crystal	symmetry	functional	remark	result	experiment
KCu3S2	C2/m, monoclinic	B3LYP	it relaxed far from the starting structure	a 15.355 Å; lattice constant b 4.048 Å; c 9.351 Å; β angle 121.16 degrees	a = 14.773, b = 3.946, c = 8.182 Å (single crystal, X-ray diffraction, on the paper's own axes)
ZnB12O14(OH)10	P2_1/c, monoclinic	revPBE+D3	-	a 11.580 Å; lattice constant b 8.615 Å; c 8.725 Å; β angle 102.43 degrees	-
DyVO4	I41/amd	hybrid DFT (HSE06)	-	a 7.127 Å; c 6.253 Å	a = 7.143, c = 6.313 Å (diffraction)
hausmannite (Mn3O4)	-	AM05	-	a 5.692 Å; c 9.356 Å	a = 5.76, c = 9.41 Å (hausmannite)
antifluorite Li2S	-	B3LYP	-	a 5.721 Å	a = 5.72 Å (anti-fluorite, 298 K)
pyrite-type MnTe2	Pa-3, cubic	vdW-DF2	-	a 7.146 Å	a = 6.943 Å
D019 YAl3	P63/mmc	revPBE	-	a 6.327 Å; c 4.643 Å	a = 6.276, c = 4.582 Å
B3 BeSe	-	B3LYP	-	a 5.203 Å	a = 5.139 Å (sphalerite, 298 K)
Na2ZnSn2S6	Fdd2, orthorhombic	BEEF-vdW	-	a 13.201 Å; lattice constant b 24.127 Å; c 7.410 Å	a = 12.951, b = 23.58, c = 7.285 Å (293 K, diffraction, on the paper's own axes)
Pr3Ga3Ge2O10S3	P-62c, hexagonal	r²SCAN+D4	-	a 10.068 Å; c 7.394 Å	-
orthorhombic perovskite SrPbO3	-	DFT (PBE)	-	a 6.100 Å; lattice constant b 8.462 Å; c 5.944 Å	a = 5.951 Å (powder X-ray diffraction, on the paper's own axes)
Th3N4	R-3m	RPBE	-	a 3.893 Å; c 27.773 Å	a = 3.875, c = 27.39 Å (diffraction)
B33 ZrNi	Cmcm	optB86b-vdW	-	a 3.283 Å; lattice constant b 9.921 Å; c 4.037 Å	a = 3.262, b = 9.972, c = 4.103 Å (orthorhombic Cmcm, 300 K, powder XRD, on the paper's own axes)
YCd4O(BO3)3	Cm	B3LYP	-	a 8.009 Å; lattice constant b 15.966 Å; c 3.522 Å; β angle 100.42 degrees	-
rock-salt LaSb	-	RPBE	-	a 6.612 Å	a = 6.488 Å (NaCl type)
NaInSe2	R-3m, rhombohedral	rVV10	-	a 4.067 Å; c 20.975 Å	a = 3.972, c = 20.89 Å (diffraction)
Cs2ZnGe3S8	P21/c	hybrid DFT (HSE06)	it relaxed far from the starting structure	a 7.379 Å; lattice constant b 17.098 Å; c 15.828 Å; β angle 122.03 degrees	-
YbB6	Pm-3m, cubic	revPBE+D3	-	a 4.084 Å	a = 4.14 Å (cubic)
GaBr3	P2_1/c, monoclinic	DFT (PBE)	-	a 9.569 Å; lattice constant b 6.478 Å; c 12.021 Å; β angle 108.66 degrees	-
LiOH	P4/nmm, tetragonal	r²SCAN0	-	a 3.486 Å; c 4.306 Å	a = 3.546, c = 4.334 Å (red PbO type)
OsGe2	C2/m	RPBE	-	a 9.140 Å; lattice constant b 3.150 Å; c 7.799 Å; β angle 119.18 degrees	-
L21 Co2FeGe	-	BLYP	-	a 5.835 Å	a = 5.743 Å
A15 Nb3Sn	Pm-3n	PBE0	-	a 5.280 Å	a = 5.292 Å (β-W type, sintered at 1000 C)
CaNb2O6	Pbcn, orthorhombic	rVV10	-	a 15.089 Å; lattice constant b 5.853 Å; c 5.267 Å	a = 14.94, b = 5.73, c = 5.22 Å (single crystal, single-crystal X-ray photographs, on the paper's own axes)